First-principles data

| crystal | symmetry | system | functional | result | experiment |
|---|---|---|---|---|---|
| monoclinic CK2N2 | C2/m | - | HSE06 | theoretical least direct gap 4.74 eV | - |
| orthorhombic PdSSi | Pca2_1 | - | HSE06 | theoretical least direct gap 1.32 eV | - |
| monoclinic Ga3InS5 | P2_1 | - | r2SCAN+rVV10 | theoretical least direct gap 2.06 eV | - |
| trigonal CsLuTe4Zn2 | P-3m1 | - | HSE06 | theoretical least direct gap 1.80 eV; theoretical band gap with spin-orbit coupling 1.40 eV | - |
| orthorhombic OsSSe | Pca2_1 | - | HSE06 | theoretical least direct gap 0.81 eV; theoretical band gap with spin-orbit coupling 0.43 eV | - |
| monoclinic BiCuO2 | P2_1/m | - | HSE06 | theoretical least direct gap 2.17 eV | - |
| Ga2Si2O7 | P21/c | - | HSE06 | theoretical least direct gap 5.86 eV | - |
| monoclinic CsF6In2K | Pc | - | r2SCAN+rVV10 | theoretical least direct gap 4.14 eV | - |
| InTaW8Se6S12 | P63/mmc | - | HSE06 | theoretical least direct gap 1.99 eV | - |
| B-O5Ta2 | C2/c | - | HSE06 | theoretical least direct gap 5.00 eV | O5Ta2 (Amm2): band gap = 4.0 eV (powder, diffuse reflectance) |
| rhombohedral AgO3Pa | R-3c | - | HSE06 | theoretical least direct gap 4.02 eV; theoretical band gap with spin-orbit coupling 3.76 eV | - |
| orthorhombic MoO3 | - | NSP calculation | r2SCAN+rVV10 | theoretical least direct gap 3.20 eV | MoO3 (orthorhombic alpha-MoO3, Pnma): smallest direct gap = 3.2 eV (nanostructure, diffuse reflectance spectroscopy) |
| tetragonal CeGeO4 | I4_1/a | - | HSE06 | theoretical least direct gap 3.28 eV | - |
| monoclinic B2O11Sn4 | P2 | - | HSE06 | theoretical least direct gap 2.81 eV; theoretical band gap with spin-orbit coupling 2.78 eV | - |
| orthorhombic Al2BaO4 | P2_12_12_1 | - | HSE06 | theoretical least direct gap 5.87 eV | Al2BaO4 (P63): optical gap = 6.5 eV (roughly, at 10 K, by ultraviolet excitation spectroscopy, on a powder) |
| trigonal Ga2Ge2Li2Se3Si8 | P-3m1 | - | HSE06 | theoretical least direct gap 0.39 eV | - |
| Ba4MgHf3O11 | Pmmm | - | HSE06 | theoretical least direct gap 3.42 eV | - |
| trigonal GeNa2O3 | P3_1 | - | r2SCAN | theoretical least direct gap 3.49 eV | - |
| chalcopyrite GeSb2Zn | - | - | HSEsol | theoretical least direct gap 0.61 eV; density 5.71 g/cm³; energy above competing phases 18 meV/atom | - |
| monoclinic F11Sr3Ta | P2_1/c | - | HSE06 | theoretical least direct gap 7.07 eV | - |
| orthorhombic GeMo2Nb2S8 | Imm2 | - | HSE06 | theoretical least direct gap 0.58 eV | - |
| orthorhombic Al2As4Li2Si | Pnma | - | HSE06 | theoretical least direct gap 1.98 eV | - |
| ZnW6O12 | R-3 | - | HSE06 | theoretical least direct gap 2.09 eV | - |
| triclinic AgGe4Lu7O20 | P1 | - | HSE06 | theoretical least direct gap 1.92 eV; theoretical band gap with spin-orbit coupling 1.87 eV | - |
| trigonal Ba2CaO9Ti3 | P3m1 | - | HSE06 | theoretical least direct gap 4.15 eV; density 5.36 g/cm³; energy above competing phases 31 meV/atom | - |
| tetragonal S2Si | P4_2/nmc | - | HSE06+D3 | theoretical least direct gap 2.89 eV; density 2.55 g/cm³; energy above competing phases 45 meV/atom | S2Si (Ibam): density = 2020 kg/m³ (298 K) |
| rhombohedral As6CoHf4O24 | R-3 | - | r2SCAN+U | theoretical least direct gap 3.79 eV; theoretical band gap with spin-orbit coupling 3.78 eV | - |
| monoclinic Mn3O8P2 | P2_1/c | - | r2SCAN+U | theoretical least direct gap 3.84 eV | - |
| CsAgHfTeSe2 | Cmcm | - | HSE06 | theoretical least direct gap 0.55 eV; theoretical band gap with spin-orbit coupling 0.47 eV | - |
| Ca2AuN | R-3m | - | HSE06 | theoretical least direct gap 1.33 eV; theoretical band gap with spin-orbit coupling 1.21 eV | - |
| orthorhombic K2S2Zn | Ibam | - | HSE06 | theoretical least direct gap 3.73 eV; density 2.59 g/cm³; energy above competing phases -47 meV/atom | optical gap = 3.9 eV (powder, diffuse reflectance) |
| tetragonal perovskite BaO3Ti | - | - | HSE06 | theoretical least direct gap 3.89 eV; theoretical band gap with spin-orbit coupling 3.37 eV; density 6.00 g/cm³; energy above competing phases -26 meV/atom | smallest direct gap = 3.05 eV (298 K, optical absorption), band gap = 3.25 eV, density = 6.02 g/cm³ (perovskite) |